GGA-PBE run on cubic PbHfO3 (Pm-3m) finished: GH = 91.69 GPa, modulus of elasticity (Hill average) = 233.0 GPa, elastic stiffness c11 = 319.2 GPa, elastic stiffness c12 = 94.13 GPa, elastic stiffness c44 = 79.94 GPa
WC run on Pb3C2Ge (P3m1), at 1 GPa finished: near-Fermi-level density of states (DOS, window half-width ≈ 0.4 eV) = 0.240 states/eV per atom
PET-OMat-S (machine-learned potential) run on Ta2NbN3 (P-6) finished: V/N = 12 Å3/atom
DFT-LDA run on InGa3Al2N6 (Cm), (001) in-plane biaxial strain of -1.5% finished: largest In–ligand distance in the first coordination shell = 2.100 angstrom, ε⊥ (normal to the (001) plane) = 1.209 %
GGA-PBEsol run on KTi2CP (P4mm) finished: lattice parameter a = 4.030 angstrom, unit cell dimension c = 6.613 angstrom, density = 2.750 g/cm3, mean NN distance = 2.309 angstrom
rSCAN run on cubic SrTiO3 (Pm-3m), under an applied pressure of 10 GPa finished: electron effective mass m* = 0.57 m_e [experiment: SrTiO3 (Pm-3m): electron mass 1.8 mₑ (roughly, a density-of-states mass, at light doping, below 9 K, from the electronic specific heat, on Nb-doped single crystals)]
r²SCAN run on TiCu (R-3m) finished: computed VBM–CBM gap = 0.0 eV
GGA-PBEsol run on SnTeO4 (Pnma) finished: direction-averaged hole mass mh (harmonic mean) = 1.765 m_e